formula & space group & case & theory & result & experiment \\
\hline
rock-salt GeSe & Fm-3m & - & DFT-LDA & formation energy from the elements -0.25 eV per atom & GeSe (Pnma): formation enthalpy = -50.3 kJ/mol (298.15 K, fluorine combustion calorimetry) \\
HfTi4C2N3 & R3m & - & GGA-PBEsol & density of states within about 0.2 eV of the Fermi energy 0.283 states/eV per atom & - \\
Al1 C1 N4 Nb4 & R3m, #160 & at 7.5 GPa & r²SCAN & mean atomic volume 10.2 Å³/atom & - \\
Ta2Nb3P5 & R-3m & - & DFT-LDA & density of states within about 0.2 eV of the Fermi energy 0.638 states/eV per atom & - \\
O2 Pb1 Zn1 & P4mm, #99 & +2.4% uniaxial strain along [110] & rev-vdW-DF2 & calculated electronic band gap 1.52 eV & - \\
rock-salt rubidium bromide & Fm-3m, #225 & - & SCAN & mean atomic volume 40.9 Å³/atom & volume = 40.65 Å³/atom (diffraction) \\
Au1 Ge1 Lu1 & P6_3mc, #186 & - & GGA-PBEsol & mean atomic volume 19.6 Å³/atom & volume = 19.68 Å³/atom (diffraction) \\
Hf1 Nb1 O4 & R-3m, #166 & - & MACE-MPA-0 (machine-learned potential) & lowest q = 0 optical phonon frequency ν_opt (minus sign if imaginary) 93.92 1/cm & - \\
1T-palladium ditelluride & - & +1.2% biaxial strain in the (0001) plane & CHGNet 0.3.0 (machine-learned potential) & E_strained − E_unstrained 0.367 meV atom⁻¹; average in-plane normal stress (+ tensile, − compressive) 0.252 GPa & - \\
Si6 Sn5 & C2/c, #15 & at 4 GPa & GGA-PBEsol & lattice parameter a 8.901 angstrom; length of lattice vector b 8.557 angstrom; lattice parameter c 11.79 angstrom; calculated density 5.696 g/cc; average nearest-neighbour interatomic distance 2.554 angstrom; smallest first-neighbour distance of tin 2.700 angstrom & - \\
ordered PdSe0.5S1.5 & Pc, #7 & - & GGA-PBE & calculated electronic band gap 0.00 eV & - \\
Mg1 O4 Sn1 Zn2 & P-42m, #111 & -0.8% uniaxial strain along [001] & mBJ & me* 0.63 m_e & - \\
ordered Cd0.5Zn0.5Se & R3m, #160 & - & Stillinger-Weber (force field) & total-energy difference E − E_P-4m2 5.67 meV atom⁻¹ & - \\
Ni1 Si3 Y1 & Cmmm, #65 & - & GGA-PBE & maximum spin magnetic moment on a single atom 0.000 μ_B & - \\
rutile tungsten dioxide & - & - & LAK & density of states within about 0.2 eV of the Fermi energy 0.256 states/eV per atom & - \\
Ag2 Pr1 Si2 & I4/mmm, #139 & - & GGA-PBE & calculated electronic band gap 0.00 eV & - \\